DFT results

Compound  Symmetry  System  Functional  Remark  Result  measured
Ti3Mo2Cu5  P3m1  -  r2SCAN meta-GGA  -  lattice constant a 2.704 Å; lattice constant c 22.37 Å; density 7.661 g/cm³; mean distance to the nearest neighbour 2.631 Å; shortest distance from Cu to its first shell of neighbours 2.511 Å; longest distance from Cu to its first shell of neighbours 2.736 Å  -
BiCl₂CuS  Cmcm  under uniaxial strain of +1% in the [100] direction  DFT-LDA  -  energy relative to the unstrained cell 0.276 meV/atom; uniaxial stress, positive in tension 0.434 GPa  -
AuPd₅Sn₂  Amm2  -  DFT-LDA  -  density of states within about 0.2 eV of the Fermi level 0.373 states/eV per atom  -
Ga2O2Se  I4/mmm  -  DFT-LDA  -  lowest optical phonon at the zone centre (negative if imaginary) -89.06 cm⁻¹  -
Ba₂Ni₃P₄  Ibam  -  DFT (PBE)  -  net moment 0.00 μB/atom  -
Al₂AsSb  P3m1  -  PBEsol+D3  -  energy of formation -0.24 eV/atom  -
BrIKRb  P4/mmm  -  PET-OMAD-S (machine-learned potential)  without LO-TO splitting  top optical phonon 108 cm-1  -
LuO₃Sc  R32  -  DFT (PBE)  -  mean electron mass 2.76 m_e  -
Cd₅S₄Se  R3m  (101̄0)-plane biaxial strain: +1.6%  PBE+D3  -  hole mass (harmonic mean over directions) 0.315 m_e  -
B₈MoW₃  P3m1  under uniaxial strain of +1.6% in the [0001] direction  DFT (PBE)  -  mean transverse strain -0.375 %  -
C₄Ga₂Mo₃Ta₃  P3m1  -  PET-OMat-S (machine-learned potential)  -  energy of formation -0.39 eV/atom  -
tetradymite-type Sb₂SeTe₂  R3̄m  -  DFT-LDA  -  volume 29.2 Å³/atom  volume 30.32 Å³/atom (302 K, diffraction)
W2MoIrO8  Cmm2  -  revTPSS  -  density of states within about 0.4 eV of the Fermi level 0.518 states/eV per atom  -
A15 PtV₃  -  -  optB86b-vdW  -  density of states within about 0.2 eV of the Fermi level 1.397 states/eV per atom  -
Bi₂LiNbO₆  Pm  -  HSE06@PBE  -  calculated smallest direct gap 3.861 eV  -
Sn3ZnO4  Cm  -  DFT (PBEsol)  doubtful: it includes the strain energy of another functional's geometry  energy of formation -1.16 eV/atom  -
O3-CrKS₂  -  (0001)-plane biaxial strain: -1.2%  r2SCAN meta-GGA  -  volume 20.1 Å³/atom  unstrained CrKS2 (R-3m): volume 19.99 Å³/atom (diffraction)
CdSe₂TeZn₂  Imm2  -  DFT (PBEsol)  -  density 6.906 g/cm³; mean distance to the nearest neighbour 2.671 Å; lattice constant a 3.839 Å; lattice constant b 5.565 Å; lattice constant c 11.90 Å; mean distance from the Zn site to its 6 nearest neighbours 2.741 Å  -
AsSb₃Se₃Te₃  R3m  -  PBE+D3(BJ)  -  energy of formation -0.14 eV/atom  -
Ge₇Si₅  P3m1  (101̄0)-plane biaxial strain: -1.5%  DFT-LDA  doubtful: the gap is so narrow that the bands may be crossed or inverted  calculated smallest direct gap 0.122 eV  -
BiO₄V  Cmmm  -  DFT (PBEsol)  without LO-TO splitting  top optical phonon 694 cm-1  BiO4V (monoclinic scheelite (clinobisvanite), C2/c): highest zone-centre phonon 826 cm⁻¹ (powder, Raman spectroscopy)
Br₆GePb  P312  -  r2SCAN+D3(BJ)  -  calculated smallest direct gap 1.572 eV  -
MoSe₂Te₂W  P3m1  (0001)-plane biaxial strain: +1%  MS2  -  hole mass (harmonic mean over directions) 1.011 m_e  -
As₆Ca₅Ga₂  Pbam  (100)-plane biaxial strain: +1.2%  PBE0  -  calculated smallest direct gap 1.471 eV  -